Computed values

When Cu2Ir3 (No. 166) is calculated with GGA-PBEsol, the ΔE_f is 0.1 eV atom⁻¹.
We ran SG4 on Y3PtGa3Sn2 (P-62m) (remark: doubtful: it includes the strain energy of another functional's geometry) and found that its ΔE_f is -0.8 eV atom⁻¹.
We ran GGA-PBEsol on Bi3La (No. 139) and found that its ΔE_f is -0.6 eV atom⁻¹.
We ran GGA-PBEsol on Cu2La2CaO6 (No. 139) and found that its ΔE_f is -2.4 eV atom⁻¹.
When MgS (No. 136) is calculated with LDA, the ΔE_f is -1.5 eV atom⁻¹. Experiment gives MgS (Fm-3m) a formation enthalpy of -345 kJ/mol (298 K, thermochemical tables).
We ran r²SCAN on SnZrHf (No. 189) and found that its ΔE_f is -0.5 eV atom⁻¹.
When Ga2In2Au7 (No. 12) is calculated with HSE, the ΔE_f is -0.1 eV atom⁻¹.
We ran r2SCAN+D3(BJ)-ATM on CuGa2PSeS (C2221) and found that its ΔE_f is -0.6 eV atom⁻¹.
We ran GGA-PBEsol on CsTlTeSe2 (C2/m) and found that its ΔE_f is -0.5 eV atom⁻¹.
When Zn2CaSb2 (No. 38) is calculated with LDA (remark: doubtful: it includes the strain energy of another functional's geometry), the ΔE_f is -0.4 eV atom⁻¹.
When MgScPd4Sn2 (R-3m) is calculated with r²SCAN, the ΔE_f is -0.8 eV atom⁻¹.
When Mg2SiGeO6 (No. 12) is calculated with GGA-PBEsol, the ΔE_f is -2.4 eV atom⁻¹.
When MnMg2Cl6 (No. 12) is calculated with r2SCAN+rVV10, the ΔE_f is -2.0 eV atom⁻¹.
When GaCu4Y5 (No. 123) is calculated with HSE (remark: doubtful: it includes the strain energy of another functional's geometry), the ΔE_f is -0.3 eV atom⁻¹.
When InAl2C (P63/mmc) is calculated with GGA-PBEsol, the ΔE_f is 0.0 eV atom⁻¹.
We ran HSE on CdMgZn2S3Se (No. 6) and found that its ΔE_f is -1.0 eV atom⁻¹.
We ran GGA-PBEsol on NiCoGe (No. 26) and found that its ΔE_f is -0.3 eV atom⁻¹.
We ran PET-OMat-S (machine-learned potential) on Ti4MoCo3 (P4/mmm) and found that its ΔE_f is -0.3 eV atom⁻¹.
We ran PET-MAD-S 1.6 (machine-learned potential) on MgCdHf2Pt3 (Pm) and found that its ΔE_f is -0.9 eV atom⁻¹.
When BaAg2GaSn (P4/nmm) is calculated with mBEEF (remark: doubtful: it includes the strain energy of another functional's geometry), the ΔE_f is -0.4 eV atom⁻¹.
We ran r²SCAN on SnBa2P2 (No. 14) and found that its ΔE_f is -1.0 eV atom⁻¹.
We ran HSE on BiNbTi2Zr4 (No. 38) and found that its ΔE_f is 0.0 eV atom⁻¹.
We ran GGA-PBEsol on Ag3Te (No. 139) and found that its ΔE_f is 0.0 eV atom⁻¹.
We ran r²SCAN on Ag2AuMg3 (No. 123) and found that its ΔE_f is -0.3 eV atom⁻¹.